First-principles data

According to HSE06, wurtzite AlAs [#186] (on the lattice of GaAs) has a calculated smallest direct gap of 2.590 eV. Experimentally, unstrained AlAs (zincblende, F-43m) has a smallest direct gap of 3.14 eV (300 K, transmission).
At the r²SCAN level, a free-standing 2D crystal of SnCd5O6 shows a calculated smallest direct gap of 1.893 eV.
At the PET-MAD-S 1.6 (machine-learned potential) level, Ge3Sn [Fm-3m] shows a mean atomic volume of 20.7 Å^3/atom.
According to vdW-DF2, PbSnGe2 [#160] has a minimum optical phonon frequency ω_min at the Γ point (imaginary modes negative) of 25.31 cm-1.
At the LDA level, β-Si3N4 [#176] shows a reciprocal of the direction-averaged inverse hole effective mass of 0.980 m0.
According to PBE, CuCoTa2 [#38] has a mean atomic volume of 14.8 Å^3/atom.
According to PET-OMAD-S (machine-learned potential), cubic perovskite NbSrO3 (+0.8% uniaxial strain along [111]) has a mean atomic volume of 13.0 Å^3/atom. When unstrained NbSrO3 (Pnma) is measured, the volume is 13.07 Å³/atom (diffraction).
According to r²SCAN+SOC, wurtzite MgO [P63mc] has a mean atomic volume of 11.7 Å^3/atom. Measurements on MgO (Fm-3m) find a volume of 9.34 Å³/atom (diffraction).
At the PBE+D3(BJ) level, MoWSe4 [#51] (+1% biaxial strain in the (100) plane) shows a calculated smallest direct gap of 1.121 eV. Experimentally, unstrained MoWSe4 (alloy, P63/mmc) has a smallest direct gap of 1.56 eV (optical absorption at room temperature).
According to PET-OMAD-S (machine-learned potential), MoNb2Ge2Si4 [#8] has a mean atomic volume of 14.6 Å^3/atom.
According to PW91, cubic SrTiO3 [Pm-3m] (at 3 GPa) has a conduction-band effective mass of 0.54 m0. Measurements on SrTiO3 (Pm-3m) find an electron mass of 1.8 mₑ (roughly, a density-of-states mass, at light doping, below 9 K, from the electronic specific heat, on Nb-doped single crystals).
According to PBE+D3(BJ), a free-standing 2D crystal of Ga2TeSe (remark: doubtful) has a conduction band minimum below the vacuum level of 3.82 eV.
At the r²SCAN level, PtCo2Si6 [Immm] shows a calculated band gap of 0.00 eV.
At the LAK level, FeNi3Si2 [P-3m1] shows a net magnetization of 0.42 μB/atom.
According to PBEsol, Ni3Pd3GeSi2 [#6] (+1.5% uniaxial strain along [100]) has a near-Fermi-level density of states (DOS, window half-width ≈ 0.2 eV) of 0.246 states/eV per atom, an E_strain of 1.150 meV per atom and a σ (uniaxial, tension positive) of 1.810 GPa.
According to PBEsol, Bi4Mg4YbSr [#12] has a mean atomic volume of 30.1 Å^3/atom.
According to r²SCAN, W5Ge4Si6 [#8] (-2% biaxial strain in the (001) plane) has a near-Fermi-level density of states (DOS, window half-width ≈ 0.4 eV) of 0.139 states/eV per atom.
At the PBE+D3(BJ) level, Cd2GeSiN4 [#4] shows a conduction-band effective mass of 0.21 m0.
At the rev-vdW-DF2 level, W4S3Se5 [P3m1] (+2% biaxial strain in the (0001) plane) shows a conduction-band effective mass of 0.42 m0.
According to PBE, ScAl3C3 [P63/mmc] (remark: doubtful: it includes the strain energy of another functional's geometry) has an E_form of -0.39 eV/atom.
According to LDA, BiSeI [#62] has a calculated band gap of 1.33 eV. In experiments on BiSeI (Pnma), the optical gap is 1.28 eV (optical absorption).
According to MACE-MPA-0 (machine-learned potential), GaInBSb3 [#8] has an E_form of 0.18 eV/atom.
According to HSE06@PBE, SnSi4C5 [#156] (+1.5% uniaxial strain along [11-20]) has a calculated smallest direct gap of 3.513 eV.
According to LDA, CuCoFeCr [#216] has a near-Fermi-level density of states (DOS, window half-width ≈ 0.2 eV) of 1.254 states/eV per atom, a Fermi velocity averaged over the Fermi surface of 1.940 10⁵ m/s and a spin polarization P close to the Fermi level of -43.52 %.